{"compound": "Zn2GeSiN4", "space_group": "I-4, tetragonal", "system": "-3% isotropic strain within the (001) plane", "method": "PBEsol", "calculated VBM–CBM gap [eV]": 2.76}
{"compound": "CuHg2AlTe4", "space_group": "I-4, tetragonal", "method": "evGW@r²SCAN", "calculated VBM–CBM gap [eV]": 0.72}
{"compound": "Y3LuGa2B2", "space_group": "Cm, monoclinic", "method": "LAK", "calculated VBM–CBM gap [eV]": 0.00}
{"compound": "zircon-type ScVO4", "space_group": "I41/amd", "method": "GW (G0W0@r²SCAN)", "calculated VBM–CBM gap [eV]": 4.59, "observed": "optical gap = 3.49 eV (77 K, lowest band of the luminescence excitation spectrum)"}
{"compound": "ordered Hf0.5Ti0.5Au", "space_group": "P4mm, tetragonal", "system": "P = 5 GPa", "method": "mBEEF", "calculated VBM–CBM gap [eV]": 0.00}
{"compound": "Hf2CS", "space_group": "R-3m, rhombohedral", "system": "keeping the Hf2CSe lattice", "method": "HSE06", "calculated VBM–CBM gap [eV]": 0.00}
{"compound": "Ga6P2AsSb3", "space_group": "P3m1, trigonal", "method": "AM05", "calculated VBM–CBM gap [eV]": 0.00}
{"compound": "Mg2SO", "space_group": "Cmmm, orthorhombic", "method": "PBEsol", "calculated VBM–CBM gap [eV]": 2.06}
{"compound": "TiNbVBi", "space_group": "I4/mmm", "system": "+1% biaxial strain in the (100) plane", "method": "HISS", "calculated VBM–CBM gap [eV]": 0.00}
{"compound": "TaRuAs", "space_group": "F-43m, cubic", "system": "+3% biaxial strain parallel to (111), zero out-of-plane strain", "method": "evGW0@r²SCAN", "calculated VBM–CBM gap [eV]": 0.43}
{"compound": "ordered Ga0.5Al0.5N", "space_group": "R-3m, rhombohedral", "system": "P = 4 GPa", "method": "rSCAN", "calculated VBM–CBM gap [eV]": 3.08}
{"compound": "Hf2N2Se", "space_group": "Immm, orthorhombic", "system": "keeping the Hf2N2S lattice", "method": "HSE06", "calculated VBM–CBM gap [eV]": 2.91}